Calculated properties

Calculations on tetragonal Ru8Si [I4/mmm, #139] with r2SCAN meta-GGA yield a formation enthalpy of 0.0 eV per atom.
Calculations on monoclinic C4H6O2 [P2_1/c, #14] (at 3 GPa) with HSE06+D3 yield a mean atomic volume of 7 Å³ per atom. Experiment gives C4H6O2 (P21/c) at ambient pressure a volume of 8.96 Å³/atom (180 K, diffraction).
With HSE06 hybrid DFT, we obtain for tetragonal ordered Cd0.25Zn0.75Te [P-4m2, #115] (remark: doubtful: it includes the strain energy of another functional's geometry) a formation enthalpy of -0.6 eV per atom.
Calculations on orthorhombic Ag3BGa2O12Zn6 [I222, #23] (biaxially strained by +1.5% in the (010) plane) with r2SCAN meta-GGA yield a lattice constant a of 4.894 Å, a cell parameter along the b axis of 8.021 Å, a length of lattice vector c of 14.57 Å, a mass density of 6.145 g cm⁻³, a ⟨dNN⟩ of 1.870 Å and a distance from zinc to the closest atom in its first coordination shell of 1.987 Å.
With PBEsol+DMFT, we obtain for Ni9ZnP2 [P4/mmm] a long-time d-shell moment in the paramagnet (maximum over sites) of 0.178 Bohr magnetons, a max. instantaneous d moment of 1.016 Bohr magnetons and a mass enhancement factor of 1.616.
Calculations on hexagonal Ag2O4PbSn [P-6m2, #187] (keeping the Na2PbSnO4 lattice) with DFT-LDA yield a computed band gap Eg of 0.0 eV.
Calculations on tetragonal CrNbW [P-4m2, #115] with DFT (PBEsol) yield a mean atomic volume of 15 Å³ per atom.
Calculations on orthorhombic As3CdCsMg3 [Pmm2, #25] with r2SCAN+D3(BJ) yield an orientationally averaged effective hole mass (harmonic average) of 1.294 m₀.
With r2SCAN+D3(BJ), we obtain for ZrTaReMoS8 [Pmm2] (remark: doubtful) an electronic DOS in a window of about ±0.4 eV centered on the Fermi energy of 0.342 states/eV per atom.
With r2SCAN meta-GGA, we obtain for tetragonal CoHg4Y5 [P4/mmm, #123] (at 0.5 GPa) a net magnetic moment μ of 0.1 Bohr magnetons per atom.
With r2SCAN meta-GGA, we obtain for rhombohedral Ag2GaLa4Mg [R-3m, #166] a mean atomic volume of 29 Å³ per atom.
With r2SCAN meta-GGA, we obtain for tetragonal Cu2GeV [I4/mmm, #139] (+1% uniaxial deformation along [110]) a mean ε_trans of -0.295 %.
With r2SCAN meta-GGA, we obtain for β-tin Si [I4_1/amd, #141] a reflectance (589 nm) of 64.16 %, a refractive index at 589 nm of 3.572, a refractive index at 193 nm of 0.520 and an imaginary part of the refractive index at 193 nm of 2.901. As measured, Si (Fd-3m) has a refractive index of 3.42 (infrared).
Calculations on monoclinic CuNbO3 [P2_1/c, #14] (biaxially strained by -1% in the (001) plane) with MACE-MPA-0+D3(BJ) (machine-learned potential) yield a mean atomic volume of 11 Å³ per atom. As measured, unstrained CuNbO3 (C2/m) has a volume of 13.54 Å³/atom (diffraction).
With DFT (PBEsol), we obtain for tetragonal Au9MnPt2 [P4/mmm, #123] a mean atomic volume of 16 Å³ per atom.
Calculations on tetragonal GaHfSc [P4/nmm, #129] with r2SCAN meta-GGA yield an electronic DOS in a window of about ±0.2 eV centered on the Fermi energy of 0.740 states/eV per atom.